DFT results

Q: What does r²SCAN+D4 give for delafossite AgAlO2 in R-3m (+0.8% biaxial strain in the (10-10) plane)?
A: The total energy per atom referenced to zero strain is 1.922 meV per atom and the average in-plane stress (tensile positive) is 3.471 GPa.

Task: estimate the PBEsol+D3(BJ) result for CsSrBiBr6 in P312, #149 ((11-20) in-plane biaxial strain of +1.6%).
Answer: computed smallest valence-to-conduction band gap at the same k-point 3.638 eV

Task: estimate the HSE12 result for ScZrRh6 in P4/mmm, #123.
Answer: DOS near EF (about ±0.2 eV) 0.579 states/eV per atom

Task: estimate the DFT-PBEsol result for Zr3Ta6B2C in C2/m, #12.
Answer: mass density 11.78 g/cm³, nearest-neighbor distance averaged over all atoms 2.222 Å, cell parameter a 7.862 Å, cell length b 8.739 Å, unit-cell parameter c 5.735 Å and β (conventional cell) 94.79 deg

Task: estimate the DFT-r2SCAN result for NaAuBaTeSe in P2, #3 (uniaxial strain ε = -1.6% along [010]) (remark: without LO-TO splitting).
Answer: ω_max(Γ) 223 cm⁻¹

Task: estimate the PET-OMAD-S (machine-learned potential) result for ZrGaAl2 in I4/mmm, #139.
Answer: formation enthalpy -0.51 eV/atom

Q: What does DFT-HSE06 give for Ba2ZnPb in Fm-3m, #225?
A: The min. optical phonon freq. at Γ (imag. as negative) is 52.63 cm⁻¹.

Q: What does TPSS give for Ca2ZnY in P4mm, #99?
A: The formation enthalpy is -0.10 eV/atom.

Q: What does r²SCAN+rVV10 give for L12 TaCo3?
A: The V/N is 11.6 Å3/atom.
Measurements on it find a volume of 12.36 Å³/atom (diffraction).

Task: estimate the PET-OMat-S (machine-learned potential) result for CsZnSbCl6 in P312, #149.
Answer: elastic constant C44 5.04 GPa, Poisson's ratio (Voigt–Reuss–Hill average) 0.340, polycrystalline P-wave velocity 2.742 km/s, polycrystalline shear wave velocity 1.349 km/s and Debye temperature from elastic constants 138.2 K

Task: estimate the DFT-PBEsol result for YScAg2Ge2 in P3m1, #156.
Answer: elastic constant C33 137.2 GPa, elastic constant C44 58.24 GPa, Poisson's ratio (Voigt–Reuss–Hill average) 0.272, polycrystalline P-wave velocity 4.827 km/s, polycrystalline shear wave velocity 2.700 km/s and Debye temperature from elastic constants 333.7 K

Q: What does PET-OMat-S (machine-learned potential) give for NiPtAg2O4 in P2/m, #10 (uniaxial strain ε = +1.5% along [010])?
A: The V/N is 13.5 Å3/atom.

Task: estimate the DFT-PBEsol result for Ga4AlP3As2 in R3m, #160 ((10-10) in-plane biaxial strain of -3%).
Answer: min. optical phonon freq. at Γ (imag. as negative) 43.08 cm⁻¹

Task: estimate the HSE06+D3 result for AuPS2 in Pm, #6.
Answer: computed smallest valence-to-conduction band gap at the same k-point 1.715 eV

Q: What does DFT-PBEsol give for LiNbO3-type magnesium metasilicate (at 4.5 GPa)?
A: The min. optical phonon freq. at Γ (imag. as negative) is 274.2 cm⁻¹, the mean phonon thermal conductivity κph at a temperature of 300 K is 23.05 W/mK, the phonon thermal conductivity κph in the plane normal to c at 300 K is 23.41 W/mK, the c-axis κ_lat at 300 K is 22.35 W/mK and the average lattice thermal conductivity of the isotopically pure crystal at 300 K is 23.47 W/mK.
Experimentally, MgSiO3 (enstatite, Pbca) at ambient pressure has a thermal conductivity of 4.34 W/(m K) (293 K) and a thermal conductivity of 4.47 W/(m K) (293 K).

Task: estimate the DFT-PBEsol result for δ-tungsten mononitride ([1-100]–[11-20] shear strain: +5.4%) (remark: without LO-TO splitting).
Answer: ω_max(Γ) 484 cm⁻¹